Simulation summary

K6O7Si2 (P2_1/c) by PBE0@PBE → calculated band gap 6.11 eV
cesium silver antimony chloride double perovskite (Fm-3m), +2% biaxial strain in the (110) plane by PET-OMAD-S+D3(BJ) (machine-learned potential) → cell volume per atom 29.0 Å3/atom; vs experiment: unstrained Cs2AgSbCl6 (Fm-3m): volume 30.32 Å³/atom (213 K, diffraction)
GeIrNiSi (Pm), -0.75% biaxial strain in the (001) plane by rev-vdW-DF2 → cell volume per atom 14.0 Å3/atom
CoNi3Ge2Si2 (P4mm) by PBEsol → E_form -0.39 eV atom⁻¹